compound & space group & system & observed & functional & remark & result \\
\hline
WMoO$_6$ & P2$_1$ & under uniaxial strain of +2.25% in the [100] direction & - & r2SCAN & - & a-axis lattice constant 4.020 angstrom; ρ$_{calc}$ 5.626 g/cm3; average nearest-neighbour interatomic distance 1.783 angstrom; shortest W–X distance (X in the first shell) 1.757 angstrom; maximum first-shell W–neighbour separation r$_{max}$ 2.267 angstrom \\
wurtzite HgS & - & - & HgS (red HgS, P3121): band gap 2.1 eV & mBJ & - & calculated bandgap 0.71 eV \\
fluorite CdF$_2$ & Fm$\bar{3}$m & -1.2% (001) biaxial strain & unstrained CdF2 (Fm-3m): highest zone-centre phonon 315 cm⁻¹ (300 K, Raman scattering) & PBEsol & without LO-TO splitting & maximum zone-center phonon frequency (no LO-TO splitting) 318 cm^-1 \\
NiAsS3 & C2/m & - & - & LDA & - & calculated bandgap 0.00 eV \\
VRuN$_2$ & P$\bar{6}$ & - & - & LDA & doubtful: it includes the strain energy of another functional's geometry & formation energy per atom -0.79 eV/atom \\
CrFe2CoNi8 & P4/mmm & - & - & MACE-MPA-0 (machine-learned potential) & - & volume per atom 11.2 Å³/atom \\
M'-type YTaO$_4$ & - & -1% (010) biaxial strain & - & LDA & doubtful: the result may have an error that comes from the set-up or the analysis & CBM effective mass 1.73 m₀ \\
Ni$_3$Cu$_3$Sn$_2$ & Pmm2 & - & - & LDA & - & DOS near E$_F$ (about ±0.2 eV) 0.485 states/eV per atom \\
MnSiN$_2$ & Pna2$_1$ & - & - & r2SCAN & - & CBM effective mass 2.65 m₀ \\
BaCaZr$_2$O$_6$ & Pm & - & - & LDA & - & formation energy per atom -3.63 eV/atom \\
Cu4GeSiSb4 & Amm2 & - & - & PBEsol & - & DOS near E$_F$ (about ±0.2 eV) 0.452 states/eV per atom \\
BAl5N5P & P3m1 & +1.6% uniaxial strain along [0001] & - & LDA & - & directionally averaged hole effective mass (harmonic mean) 0.396 m₀; ΔE vs. the undeformed cell 2.777 meV per atom; uniaxial tensile stress (negative in compression) 5.683 GPa \\
Ba$_2$TiSnO$_6$ & I4/mmm & lattice parameters set to Sr$_2$TiSnO$_6$ values & - & r2SCAN & - & calculated bandgap 3.72 eV \\
MoWS4 & P-6m2 & - & MoWS4 (alloy, P63/mmc): band gap 1.4 eV (photoluminescence at ambient conditions) & PBE0@PBE & - & calculated bandgap 1.95 eV \\
Ti$_2$Fe$_4$SnC & P4/mmm & under 2.5 GPa & - & SevenNet-l3i5 (machine-learned potential) & doubtful: it relaxed to a cell whose proportions differ from the given one's by over 8%; without LO-TO splitting & maximum zone-center phonon frequency (no LO-TO splitting) 302 cm^-1 \\
Sn$_5$Ga$_3$ & R$\bar{3}$m & - & - & PBEsol & - & ρ$_{calc}$ 7.025 g/cm3; average nearest-neighbour interatomic distance 3.216 angstrom; a-axis lattice constant 6.468 angstrom; cell length c 15.71 angstrom; average of the 12 shortest interatomic distances from the Sn site 3.225 angstrom \\
LaYAl$_2$O$_6$ & P4/mmm & under 20 GPa & - & r2SCAN & - & calculated bandgap 3.82 eV \\
BaSrHfTiO6 & P42/mmc & - & - & SevenNet-l3i5 (machine-learned potential) & - & formation energy per atom -3.23 eV/atom \\
CsCoHfO4 & Imm2 & - & - & PBE+U & - & volume per atom 21.5 Å³/atom \\
Ta2W2MoS10 & - & sheet & - & vdW-DF-cx & doubtful: it includes the strain energy of another functional's geometry & formation energy per atom -1.00 eV/atom \\
FePtPdNi & P2/m & +1.5% uniaxial strain along [100] & - & r2SCAN+rVV10 & - & net magnetization 1.21 μB/atom \\
rutile TiO$_2$ & - & - & TiO2 (anatase, I41/amd): hole mass 0.8 m_e & PBEsol & - & directionally averaged hole effective mass (harmonic mean) 2.918 m₀ \\
half-Heusler IrMnSb & F-43m & - & saturation moment per atom 1.27 μB (C1_b half-Heusler) & r2SCAN & - & net magnetization 1.10 μB/atom \\
scheelite-type AgTcO$_4$ & - & - & volume 13.84 Å³/atom (100 K, diffraction) & PET-OMAD-S (machine-learned potential) & - & volume per atom 13.1 Å³/atom \\